Simulation summary

According to r²SCAN, the Pt5SbSi (102) surface in P4/mmm, No. 123 has an electron work function of 4.95 eV. According to r²SCAN+rVV10, the (10-12) surface of ScS in P63/mmc has an electron work function of 2.90 eV. According to r²SCAN, the (10-17) surface of Zr2BSe in R-3m has an electron work function of 4.00 eV. According to r²SCAN, the Fe3Pt (101) surface in Immm, No. 71 has an electron work function of 3.97 eV. According to r²SCAN, the Be2CoNi (114) surface in I4/mmm, No. 139 (spin polarization neglected) has an electron work function of 5.05 eV. According to r²SCAN, the (110) surface of RuAsP in Pmn21 has an electron work function of 4.90 eV. At the r²SCAN level, the CaIn4Pb4 (301) surface in I4/mmm, No. 139 shows an electron work function of 3.77 eV. At the r²SCAN level, the (112) surface of MgAuAl in P4/nmm shows an electron work function of 4.00 eV. At the r²SCAN level, the (01-12) surface of TbFe6Sn4 in R-3m shows an electron work function of 4.55 eV. At the GGA-PBEsol level, the (102) surface of ScGeO in P4/nmm shows an electron work function of 3.87 eV. According to r²SCAN, the As4IRb3Zn4 (104) surface in P4/mmm, No. 123 has an electron work function of 4.14 eV. At the r²SCAN level, the ordered PtHg0.25Zn0.75 (001) surface in P4/nmm, No. 129 shows an electron work function of 4.57 eV. Experiment gives NNb (phase not stated) a work function of 3.92 eV. At the r²SCAN level, the delta′-NNb (10-11) surface in P6_3/mmc, No. 194 shows an electron work function of 3.72 eV. At the GGA-PBEsol level, the Co2P (331) surface in Fm-3m, No. 225 (spin polarization neglected) shows an electron work function of 4.69 eV. According to r²SCAN+rVV10, the As2Ta (20-1) surface in C2/m, No. 12 has an electron work function of 5.16 eV. According to r²SCAN, the IrNiTa (012) surface in Pnma, No. 62 (spin polarization neglected) has an electron work function of 4.83 eV. At the r²SCAN level, the ordered Mg0.75Hg0.25 (211) surface in Pm-3m, No. 221 shows an electron work function of 3.76 eV. At the r²SCAN level, the B2HMn2 (105) surface in I4_1/amd, No. 141 shows an electron work function of 4.83 eV. At the r²SCAN level, the (01-11) surface of Pt5Al2O4 in P-3m1 shows an electron work function of 5.21 eV. At the r²SCAN level, the (101) surface of TaNiGe in Pnma (no spin) shows an electron work function of 4.70 eV. At the r²SCAN+U level, the Ni2O7Y2 (211) surface in Fd-3m, No. 227 (spin polarization neglected) shows an electron work function of 5.26 eV. According to r²SCAN, the FeMo4Re2Ta3 (112) surface in P4/mmm, No. 123 has an electron work function of 4.21 eV. According to r²SCAN, the CaN2O2Y3 (001) surface in C2/m, No. 12 has an electron work function of 3.03 eV. According to r²SCAN+rVV10, the AcO6Ta2 (110) surface in P4/mmm, No. 123 has an electron work function of 2.14 eV. At the r²SCAN level, the C3Y4 (100) surface in I-43d, No. 220 shows an electron work function of 2.60 eV. At the r²SCAN+rVV10 level, the As2CTa2 (0001) surface in R-3m, No. 166 shows an electron work function of 5.76 eV. According to r²SCAN, the Ge5Nb19 (023) surface in P2/m, No. 10 has an electron work function of 3.81 eV. According to GGA-PBEsol, the C4Cr3Re2 (0001) surface in R3m, No. 160 (spin polarization neglected) has an electron work function of 4.61 eV. According to r²SCAN, the S2Te3Y2 (110) surface in Cmcm, No. 63 has an electron work function of 5.24 eV. At the r²SCAN+rVV10 level, the GaPt3Zn2 (100) surface in Pmmm, No. 47 shows an electron work function of 4.58 eV. In the lab, CTa (Fm-3m) shows a work function of 4.38 eV. At the r²SCAN level, the CTa (10-10) surface in P6_3/mmc, No. 194 shows an electron work function of 3.78 eV. According to r²SCAN, the (10-1) surface of Lu2Sc4SiS5 in C2/m has an electron work function of 2.84 eV.